{"compound": "Hf₂O₉Sr₃Zr", "space_group": "P4/mmm, No. 123", "method": "DFT (PBEsol)", "cell volume per atom [Å³/atom]": 13.9}
{"compound": "Mg₃O₈Si₂Zn", "space_group": "R3̄m, No. 166", "system": "+2.4% isotropic strain within the (0001) plane", "method": "SevenNet-0 (machine-learned potential)", "total energy per atom referenced to zero strain [meV atom⁻¹]": 12.12, "average in-plane stress (σ_xx + σ_yy)/2 (tensile > 0) [GPa]": 7.981}
{"compound": "Cd4ZnSeS4", "space_group": "Cm", "system": "+2.4% uniaxial strain along [010], other dimensions held", "method": "DFT (PBEsol)", "total energy per atom referenced to zero strain [meV atom⁻¹]": 3.545, "uniaxial stress (tension positive) [GPa]": 2.148}
{"compound": "wurtzite lithium fluoride", "method": "HSE06@PBE", "computed lowest direct band-gap energy E_dir [eV]": 9.849, "measured": "LiF (Fm-3m): band gap = 13.6 eV (direct, at zone centre)"}
{"compound": "Si₈W₃Zr", "space_group": "Amm2, No. 38", "system": "constrained to the ZrTi₃Si₈ lattice", "method": "DFT (r2SCAN)", "mean distance to the closest neighbouring atom [Å]": 2.515, "⟨d_NN⟩ (W site, 10-fold coordination) [Å]": 2.691}
{"compound": "β-gallium nitride", "system": "under 1.5 GPa", "method": "DFT (PBE)", "cell volume per atom [Å³/atom]": 11.7, "measured": "GaN (P63mc) at ambient pressure: volume = 11.52 Å³/atom (diffraction)"}
{"compound": "Co₂S₆Ta₉", "space_group": "P6̄2m, No. 189", "system": "biaxially strained by +1.5% in the (0001) plane, cell otherwise fixed", "method": "DFT (PBE)", "computed band gap [eV]": 0.00}
{"compound": "Na₂Si₂O₅ (sodium disilicate)", "space_group": "P4/mmm, No. 123", "system": "+0.5% isotropic strain within the (100) plane", "method": "DFT (PBEsol)", "cell volume per atom [Å³/atom]": 9.6, "measured": "unstrained Na2Si2O5 (P21/c): volume = 12.80 Å³/atom (diffraction)"}